Simulation summary

According to r²SCAN, ErPt2Si2 [P4/nmm] has a slope of ω(P) for the highest-energy phonon of 5.6 cm-1/GPa, a Grüneisen parameter γi of the highest-wavenumber mode of 2.29, a lowest Grüneisen parameter among modes from 50 cm-1 upward of 1.4 and a K0 of 168 GPa.
According to r2SCAN+rVV10, boron disulfide (BS2) [P2_1/c] has a slope of ω(P) for the highest-energy phonon of 5.8 cm-1/GPa, a Grüneisen parameter γi of the highest-wavenumber mode of 0.08, a lowest Grüneisen parameter among modes from 50 cm-1 upward of -0.15 and a K0 of 14 GPa.
At the r²SCAN level, C15 HfZn2 [Fd-3m] shows a slope of ω(P) for the highest-energy phonon of 4.1 cm-1/GPa, a Grüneisen parameter γi of the highest-wavenumber mode of 1.79, a lowest Grüneisen parameter among modes from 50 cm-1 upward of 1.7 and a K0 of 122 GPa.
According to r²SCAN, Mg3O8Ta2 [C2/c] has a slope of ω(P) for the highest-energy phonon of 5.7 cm-1/GPa, a Grüneisen parameter γi of the highest-wavenumber mode of 0.73, a lowest Grüneisen parameter among modes from 50 cm-1 upward of -3.2 and a K0 of 106 GPa.
According to r²SCAN, Fe6Ge6Zr [P6/mmm] has a slope of ω(P) for the highest-energy phonon of 5.1 cm-1/GPa, a Grüneisen parameter γi of the highest-wavenumber mode of 2.27, a lowest Grüneisen parameter among modes from 50 cm-1 upward of 0.67 and a K0 of 143 GPa.
According to r2SCAN+rVV10, gamma-indium sesquiselenide has a slope of ω(P) for the highest-energy phonon of 3.4 cm-1/GPa, a Grüneisen parameter γi of the highest-wavenumber mode of 0.41, a lowest Grüneisen parameter among modes from 50 cm-1 upward of -0.2 and a K0 of 27 GPa. Experiment gives it a bulk modulus of 28.2 GPa (powder, synchrotron X-ray diffraction to 3 GPa).
According to r²SCAN, orthorhombic perovskite bismuth indate [Pna2_1] has a slope of ω(P) for the highest-energy phonon of 4.6 cm-1/GPa, a Grüneisen parameter γi of the highest-wavenumber mode of 0.76, a lowest Grüneisen parameter among modes from 50 cm-1 upward of -1.29 and a K0 of 98 GPa.
At the r2SCAN+rVV10 level, tantalum disulphide (TaS2) [R-3m] shows a slope of ω(P) for the highest-energy phonon of 5.3 cm-1/GPa, a Grüneisen parameter γi of the highest-wavenumber mode of 0.50, a lowest Grüneisen parameter among modes from 50 cm-1 upward of 0.23 and a K0 of 37 GPa.
At the r²SCAN level, Al3GaN4 [Pmn2_1] shows a slope of ω(P) for the highest-energy phonon of 4.1 cm-1/GPa, a Grüneisen parameter γi of the highest-wavenumber mode of 1.12, a lowest Grüneisen parameter among modes from 50 cm-1 upward of -0.21 and a K0 of 207 GPa.
According to r²SCAN, CaCu2Sn2 [C2/m] has a slope of ω(P) for the highest-energy phonon of 4.8 cm-1/GPa, a Grüneisen parameter γi of the highest-wavenumber mode of 1.52, a lowest Grüneisen parameter among modes from 50 cm-1 upward of 1.3 and a K0 of 69 GPa.
At the r²SCAN level, X2-yttrium oxyorthosilicate shows a slope of ω(P) for the highest-energy phonon of 7.4 cm-1/GPa, a Grüneisen parameter γi of the highest-wavenumber mode of 0.72 and a K0 of 97 GPa. As measured, it has a bulk modulus of 108 GPa (X2, ceramic).
At the r2SCAN+rVV10 level, ilmenite-type O3SbTl shows a slope of ω(P) for the highest-energy phonon of 3.8 cm-1/GPa, a Grüneisen parameter γi of the highest-wavenumber mode of 0.15, a lowest Grüneisen parameter among modes from 50 cm-1 upward of -0.31 and a K0 of 26 GPa.
According to r²SCAN, GaK3O3 [C2/m] has a slope of ω(P) for the highest-energy phonon of 8.8 cm-1/GPa, a Grüneisen parameter γi of the highest-wavenumber mode of 0.58, a lowest Grüneisen parameter among modes from 50 cm-1 upward of 0.3 and a K0 of 43 GPa.
According to r²SCAN, pseudowollastonite-type strontium metagermanate has a slope of ω(P) for the highest-energy phonon of 6.9 cm-1/GPa, a Grüneisen parameter γi of the highest-wavenumber mode of 0.53, a lowest Grüneisen parameter among modes from 50 cm-1 upward of 0.07 and a K0 of 68 GPa. Measurements on SrGeO3 (Pm-3m) find a bulk modulus of 203 GPa (powder, synchrotron X-ray diffraction at 22-55 GPa).
According to r²SCAN, pyrochlore Ca2O7Ru2 has a slope of ω(P) for the highest-energy phonon of 6.4 cm-1/GPa, a Grüneisen parameter γi of the highest-wavenumber mode of 1.41, a lowest Grüneisen parameter among modes from 50 cm-1 upward of 0.28 and a K0 of 168 GPa.
According to r²SCAN, AlCa2Pd2 [C2/c] has a slope of ω(P) for the highest-energy phonon of 6.0 cm-1/GPa, a Grüneisen parameter γi of the highest-wavenumber mode of 1.21, a lowest Grüneisen parameter among modes from 50 cm-1 upward of 0.6 and a K0 of 66 GPa.
At the r2SCAN+rVV10 level, β-selenious anhydride shows a slope of ω(P) for the highest-energy phonon of -3.1 cm-1/GPa, a Grüneisen parameter γi of the highest-wavenumber mode of -0.09, a lowest Grüneisen parameter among modes from 50 cm-1 upward of -0.12 and a K0 of 27 GPa.
According to r²SCAN, rock-salt niobium(III) nitride has a slope of ω(P) for the highest-energy phonon of 3.9 cm-1/GPa, a Grüneisen parameter γi of the highest-wavenumber mode of 3.27, a lowest Grüneisen parameter among modes from 50 cm-1 upward of 3.27 and a K0 of 323 GPa. Experimentally, NbN (Fm-3m) has a bulk modulus of 292 GPa (single crystal, from measured single-crystal elastic constants).
According to r²SCAN, N4Ti3Zr [Pm-3m] has a slope of ω(P) for the highest-energy phonon of 3.9 cm-1/GPa, a Grüneisen parameter γi of the highest-wavenumber mode of 1.73, a lowest Grüneisen parameter among modes from 50 cm-1 upward of 1.24 and a K0 of 280 GPa.
At the r2SCAN+U level, 6H-Ba3Cr2MoO9 shows a slope of ω(P) for the highest-energy phonon of 5.3 cm-1/GPa, a Grüneisen parameter γi of the highest-wavenumber mode of 0.98, a lowest Grüneisen parameter among modes from 50 cm-1 upward of 0.48 and a K0 of 140 GPa.
At the r²SCAN level, Nb3Ir [Pm-3n] shows a slope of ω(P) for the highest-energy phonon of 0.3 cm-1/GPa, a Grüneisen parameter γi of the highest-wavenumber mode of 0.25, a lowest Grüneisen parameter among modes from 50 cm-1 upward of 0.25 and a K0 of 233 GPa.
According to r²SCAN, stannite-type copper cadmium tin selenide has a slope of ω(P) for the highest-energy phonon of 5.4 cm-1/GPa, a Grüneisen parameter γi of the highest-wavenumber mode of 1.43, a lowest Grüneisen parameter among modes from 50 cm-1 upward of -0.4 and a K0 of 61 GPa.
According to r²SCAN, zircon-type scandium orthovanadate [I4_1/amd] has a slope of ω(P) for the highest-energy phonon of 5.6 cm-1/GPa, a Grüneisen parameter γi of the highest-wavenumber mode of 0.98, a lowest Grüneisen parameter among modes from 50 cm-1 upward of -7.8 and a K0 of 164 GPa. In the lab, ScVO4 (I41/amd) shows a bulk modulus of 178 GPa (zircon, 300 K, high-pressure powder XRD).
At the r2SCAN+rVV10 level, 2H-niobium(IV) selenide shows a slope of ω(P) for the highest-energy phonon of 3.0 cm-1/GPa, a Grüneisen parameter γi of the highest-wavenumber mode of 0.36, a lowest Grüneisen parameter among modes from 50 cm-1 upward of 0.2 and a K0 of 36 GPa. As measured, NbSe2 (P63/mmc) has a bulk modulus of 41 GPa.
At the r²SCAN level, Ba3Bi2O7 [I4/mmm] shows a slope of ω(P) for the highest-energy phonon of 5.2 cm-1/GPa, a Grüneisen parameter γi of the highest-wavenumber mode of 1.12, a lowest Grüneisen parameter among modes from 50 cm-1 upward of -0.01 and a K0 of 104 GPa.
At the r²SCAN level, spinel zinc thiochromite shows a slope of ω(P) for the highest-energy phonon of 5.7 cm-1/GPa, a Grüneisen parameter γi of the highest-wavenumber mode of 1.41, a lowest Grüneisen parameter among modes from 50 cm-1 upward of -0.2 and a K0 of 96 GPa. As measured, ZnCr2S4 (Fd-3m) has a bulk modulus of 96 GPa (300 K, synchrotron powder XRD in a diamond anvil cell with helium).
At the r²SCAN level, silver(II) pyrosulfate (AgS2O7) [P-1] shows a slope of ω(P) for the highest-energy phonon of 7.5 cm-1/GPa, a Grüneisen parameter γi of the highest-wavenumber mode of 0.15, a lowest Grüneisen parameter among modes from 50 cm-1 upward of -1.2 and a K0 of 27 GPa.
At the r²SCAN level, Al8Cr4Dy [I4/mmm] shows a slope of ω(P) for the highest-energy phonon of 5.8 cm-1/GPa, a Grüneisen parameter γi of the highest-wavenumber mode of 1.44, a lowest Grüneisen parameter among modes from 50 cm-1 upward of 1.13 and a K0 of 97 GPa.
According to r²SCAN, Rh3W [P6_3/mmc] has a slope of ω(P) for the highest-energy phonon of 1.9 cm-1/GPa, a Grüneisen parameter γi of the highest-wavenumber mode of 2.43, a lowest Grüneisen parameter among modes from 50 cm-1 upward of 1.5 and a K0 of 311 GPa.
At the r²SCAN level, BiIn2O8Sb [Cmmm] shows a slope of ω(P) for the highest-energy phonon of 6.7 cm-1/GPa, a Grüneisen parameter γi of the highest-wavenumber mode of 1.50, a lowest Grüneisen parameter among modes from 50 cm-1 upward of -8.4 and a K0 of 166 GPa.
According to r²SCAN, C3Ga2Hf5 [R-3m] has a slope of ω(P) for the highest-energy phonon of 3.8 cm-1/GPa, a Grüneisen parameter γi of the highest-wavenumber mode of 0.98, a lowest Grüneisen parameter among modes from 50 cm-1 upward of 0.95 and a K0 of 160 GPa.
According to r²SCAN, Ti2Ni2Sn [P42/mnm] has a slope of ω(P) for the highest-energy phonon of 2.8 cm-1/GPa, a Grüneisen parameter γi of the highest-wavenumber mode of 1.58, a lowest Grüneisen parameter among modes from 50 cm-1 upward of 1.05 and a K0 of 157 GPa.